Simulation summary

DFT-r2SCAN predicts that YAlGeO$_{5}$ in #55 has a G-modulus of 110 GPa and a tensile modulus of 279 GPa.
DFT-r2SCAN predicts that the (001) surface of CuZr3(P2O7)4 in P1 has a γ$_{surf}$ of 0.6 J/m2.
r2SCAN+U predicts that BaNd$_{2}$CoO$_{5}$ in #71 has a formation energy of -3.0 eV per atom.
r2SCAN, harmonic gives orthorhombic perovskite CaTaO$_{2}$N a lowest zone-centre optical mode frequency calculated with r2SCAN (negative if imaginary) of -222 cm⁻¹, a max. phonon frequency at q = 0 (r2SCAN, without NAC) of 934 cm⁻¹, a r2SCAN minimum phonon frequency ω$_{min}$ over cell-doubling modes (< 0 if imaginary) of -130 cm⁻¹, a r2SCAN imaginary soft-mode frequency (most negative value, 0 if none) of -222 cm⁻¹ and a highest r2SCAN phonon frequency of 934 cm⁻¹.
DFT-r2SCAN gives an isolated Ta solute atom in Ti$_{4}$BN$_{2}$ in #63 a solution energy of Ta of -0.07 eV, a solution enthalpy ΔH$_{sol}$ of Ta at the solid solubility limit of 0.24 eV and a misfit volume of Ta of 1.7 Å3.
r2SCAN+rVV10 predicts that a LaPd$_{2}$Sb$_{2}$(112) slab in #129 has an E$_{vac}$ − E$_{F}$ of 4.2 eV.
DFT-r2SCAN gives BaAg$_{5}$ in #191 an average volume per atom of 23 Å^3/atom. When it is measured, the volume is 22.42 Å³/atom (diffraction).
DFT-r2SCAN gives a MgHf$_{4}$N$_{5}$(310) slab in #87 a non-dissociative H$_{2}$ adsorption energy with the r2SCAN functional of -0.11 eV.